compound; space group; system; method; conduction band minimum below the vacuum level [eV]; measured
La2O2Pd (100) surface; I4/mmm, No. 139; 3.9 Å slab; HISS; 2.11; -
CrLa2O6 (001) surface; C2/c, No. 15; 16.0 Å slab; PBEsol; 3.30; -
PbSn2SSe2; I4/mmm; (110) surface, 11.8 Å film; HSE06; 3.29; -
SnGe4S2Te3; R3m; (11-20) surface, 6.1 Å film; r2SCAN; 4.22; -
F6InRh; C2/m, No. 12; 2D form, 1L nanosheet; r²SCAN+D3(BJ); 5.45; -
AlAsIn2N2 (100) surface; Imm2, No. 44; 7.3 Å slab; rev-vdW-DF2; 4.61; -
Cd4Te5Zn (100) surface; I-4, No. 82; 20.2 Å slab; LDA; 4.58; -
niobium oxide arsenate (100) surface; P4/n, No. 85; 9.9 Å slab; r²SCAN+D3(BJ)-ATM+SOC; 5.16; -
Cs2SbTl (010) surface; Imm2, No. 44; 9.4 Å slab; PBEsol+D3(BJ); 1.97; -
Se8Sn3Zr; P2/m, No. 10; 2D form, 1L nanosheet; HSE06+D3; 5.73; -
Ge2Sn (101) surface; I4_1/amd, No. 141; H-passivated thin film, t = 8.2 Å; LDA; 4.36; -
orthorhombic GeS; Pnma; sheet, 4 layers; rev-vdW-DF2; 3.79; GeS (Pnma): electron affinity 4.11 eV (photoemission ionisation energy minus band gap)
NaO2Tl (101) surface; I4_1/amd, No. 141; 8.5 Å slab; r²SCAN+D3(BJ); 3.50; -
Hf2Se4Te2Zr; Cm, No. 8; 2D form, 1L nanosheet; TASK; 4.47; -
barium trisulfide (100) surface; Aea2, No. 41; 13.7 Å slab; PBEsol; 3.27; -
BrPoSc; Pmmn, No. 59; 2D form, 1L nanosheet; BEEF-vdW; 4.66; -